DFT results

A15 Nb3Pt (space group Pm-3n), -2% [110] uniaxial strain
functional: PBEsol
volume: 16.7 Å³ per atom
measured: unstrained Nb3Pt (Pm-3n): volume = 16.96 Å³/atom (diffraction)

Ru2IrCo (space group P3m1)
functional: r2SCAN
net magnetic moment: 0.51 μB per atom

KNaNiF4 (space group I4mm), -1% [110] uniaxial strain
functional: PBEsol
mean transverse strain: 0.343 %

SrCuP (space group P63/mmc)
functional: LDA
density: 5.160 g/cm³
mean distance to the nearest neighbour: 2.591 Å
lattice constant a: 4.025 Å
lattice constant c: 8.357 Å
mean distance from the Sr site to its 12 nearest neighbours: 3.125 Å
measured: a = 4.146, c = 8.376 Å (X-ray diffraction)